DFT results

We ran CHGNet 0.3.0 (machine-learned potential) on fluorite-type LuH2 (biaxially strained by -0.5% in the (111) plane) (remark: without LO-TO splitting) and found that its top optical phonon is 787 cm⁻¹. As measured, unstrained LuH2 (Fm-3m) has a highest zone-centre phonon of 1200 cm⁻¹ (powder, Raman spectroscopy).
When SnZnSSe in P4/mmm (on the lattice of PbZnSSe) is calculated with r²SCAN, the mean distance to the nearest neighbour is 2.820 Å and the mean distance from the Sn site to its 6 nearest neighbours is 2.848 Å.
We ran rev-vdW-DF2 on h-BN in P63/mmc (+2.4% uniaxial strain along [11-20], other dimensions held) and found that its energy relative to the unstrained cell is 13.39 meV/atom and its uniaxial stress, positive in tension is 19.87 GPa.
We ran TPSS on PbSnSSe in #6 and found that its theoretical smallest direct gap is 0.896 eV.
When Y2Ga2AlInN6 in P1 (-0.75% uniaxial strain along [001]) is calculated with LDA, the hole mass (harmonic mean over directions) is 1.512 m_e, the energy relative to the unstrained cell is 0.330 meV/atom and the uniaxial stress, positive in tension is -0.989 GPa.
When Al4GaInN6 in #156 (biaxially strained by -0.75% in the (0001) plane) is calculated with HSE06@PBE, the theoretical smallest direct gap is 2.559 eV.
We ran PBE+U on LiCrSi2O6 in C2/c and found that its net moment is 0.3 μB per atom.
We ran Stillinger-Weber (force field) on ordered HgS0.5Se0.5 in #156 and found that its lowest optical phonon at the zone centre (negative if imaginary) is 33.91 cm⁻¹.
We ran GGA-PBEsol on ZnPdTi2 in #123 and found that its density of states within about 0.4 eV of the Fermi level is 1.088 states/eV per atom.
When NbVO5 in Cm is calculated with GW (G0W0 from PBE), the theoretical band gap is 3.2 eV.
When NdCoIn3 in Pnma is calculated with GGA-PBE, the lattice constant a is 9.010 Å, the lattice constant b is 4.407 Å and the lattice constant c is 11.46 Å.
When GaBNAs in #187 (under an applied pressure of 1 GPa) is calculated with r2SCAN+D3(BJ), the change in volume is -4.605 %.
We ran r2SCAN+D3(BJ)-ATM on β-H2CdO2 (-1.5% strain along [0001], no Poisson relaxation) (remark: without LO-TO splitting) and found that its top optical phonon is 3779 cm⁻¹. When unstrained H2CdO2 (P-3m1) is measured, the highest zone-centre phonon is 3607 cm⁻¹ (powder, infrared absorption).
When CoPdSi4 in #123 (biaxially strained by +1.5% in the (001) plane) is calculated with PET-OMAD-S (machine-learned potential), the volume is 14 Å³ per atom.
We ran GGA-PBEsol on Sr2RuNbO6 in I4/m (+1.5% biaxial strain in the (001) plane) and found that its net moment is 0.1 μB per atom.
When Mo3SnS8 in Pmm2 is calculated with r2SCAN+rVV10, the theoretical band gap is 0.0 eV.
We ran r²SCAN on TaPb2AlO6 in #25 (with the lattice vectors of ScPb2TaO6) (remark: doubtful) and found that its hole mass (harmonic mean over directions) is 0.728 m_e.
When ordered Sc0.5Ga0.5N in #123 is calculated with GGA-PBEsol, the density is 5.657 g/cm³, the mean distance to the nearest neighbour is 2.182 Å, the lattice constant a is 3.086 Å, the lattice constant c is 4.399 Å and the mean distance from the Ga site to its 6 nearest neighbours is 2.188 Å.
We ran SCAN on an isolated sheet of Bi2S3 (-1% in-plane biaxial strain) and found that its electron affinity is 4.4 eV.
When Pb6SeTe5 in P2/m is calculated with PET-OMAD-S (machine-learned potential), the energy of formation is -0.4 eV per atom.
We ran GGA-PBE on an isolated sheet of Fe2PCl (with the lattice vectors of Fe2AsCl) and found that its net moment is 1.3 μB per atom.
We ran r²SCAN on AlTlPAs in #25 and found that its energy of formation is -0.3 eV per atom.
We ran r²SCAN on GdLuO3 in #156 (with the lattice vectors of LaGdO3) and found that its net moment is 1.4 μB per atom.
When Ti2Ni in #225 is calculated with GGA-PBEsol, the bulk modulus is 132 GPa.
When TiSn3S8 in R-3m is calculated with GGA-PBEsol, the volume is 22 Å³ per atom.
We ran GGA-PBE on Y2STe2 in #187 and found that its hole mass (harmonic mean over directions) is 0.245 m_e, its shear modulus (Hill average) is 16.06 GPa, its Young's modulus (Hill average) is 43.29 GPa, its elastic constant C11 is 74.50 GPa and its elastic constant C12 is 53.92 GPa.
When NbZrN2 in #187 (under uniaxial strain of +1.5% in the [11-20] direction) is calculated with GGA-PBE, the density of states within about 0.2 eV of the Fermi level is 0.412 states/eV per atom, the mean Fermi velocity is 4.128 10⁵ m/s, the energy relative to the unstrained cell is 3.333 meV/atom and the uniaxial stress, positive in tension is 6.196 GPa.
When CoIrMn2 in #12 (biaxially strained by +3% in the (001) plane) is calculated with PET-OMat-S (machine-learned potential) (remark: not the ground state), the volume is 12 Å³ per atom.
We ran MACE-MPA-0 (machine-learned potential) on beta-Ge3N4 in P63/m (started as P63/m) and found that its energy of formation is -0.1 eV per atom. Experiment gives Ge3N4 (phase not stated) a formation enthalpy of -68.2 kJ/mol (298 K).
We ran MACE-MPA-0 (machine-learned potential) on ZrRh in Pm-3m (at 4 GPa) and found that its volume is 18 Å³ per atom. When ZrRh (Pm-3m) at ambient pressure is measured, the volume is 17.24 Å³/atom (diffraction).
We ran AM05 on L12 Pt3Ag and found that its energy of formation is 0.0 eV per atom.
We ran LDA on CrTaNb4N6 in P3m1 and found that its density of states within about 0.4 eV of the Fermi level is 0.308 states/eV per atom and its largest spin moment on one atom is 0.000 μB.